SevenNet-0 (machine-learned potential) predicts that orthorhombic Cs3FH2 (Cmmm, No. 65) has a bulk modulus of 7 GPa.

r2SCAN+D3(BJ) gives tetragonal BeSeTeZn (I-4m2, No. 119) a volume of 22 Å³ per atom.

PET-OMat-S (machine-learned potential) predicts that tetragonal AlAs3Ga2 (I-4m2, No. 119) ((001) plane strained biaxially by +1.2%) has an energy relative to the unstrained cell of 2.244 meV/atom and a mean in-plane stress, positive in tension of 1.225 GPa.

DFT-PBEsol predicts that monoclinic HgMg2O3 (P2/m, No. 10) (using the Mg2CdO3 cell parameters) has a density of states within about 0.4 eV of the Fermi level of 0.127 states/eV per atom.

DFT-PBEsol predicts that monoclinic CaO9Sr2Ti3 (Pm, No. 6) has a formation energy of -3.2 eV per atom.

DFT-r2SCAN gives trigonal AgAuF6 (P-3, No. 147) (remark: doubtful: the gap is so narrow that the bands may be crossed or inverted) a computed band gap of 0.0 eV.

PET-MAD-S 1.6+D3(BJ) (machine-learned potential) gives monoclinic CaHfNa2Te4 (P2/m, No. 10) ((010) plane strained biaxially by -1%) a volume of 29 Å³ per atom.

DFT-r2SCAN gives Cd3STe2 (Imm2) (-1% biaxial strain in the (001) plane) a mean electron effective mass of 0.10 electron masses.

DFT-r2SCAN predicts that trigonal C2In2TiZr3 (P3m1, No. 156) has a bulk modulus of 127 GPa.

r2SCAN+rVV10 predicts that tetragonal CSe2 (P42/mnm, No. 136) (pressure: 4.5 GPa) has a volume of 22 Å³ per atom.

DFT-PBEsol gives MoWIr4In2 (P4/mmm) a density of states within about 0.2 eV of the Fermi level of 0.478 states/eV per atom.

DFT (LDA) gives chalcopyrite CuGaS2 (I-42d) (+1.5% uniaxial strain along [100], other dimensions held) a hole mass (harmonic mean over directions) of 0.384 m_e. In the lab, unstrained CuGaS2 (I-42d) shows a hole mass of 0.69 m_e (single crystal, Hall-effect analysis).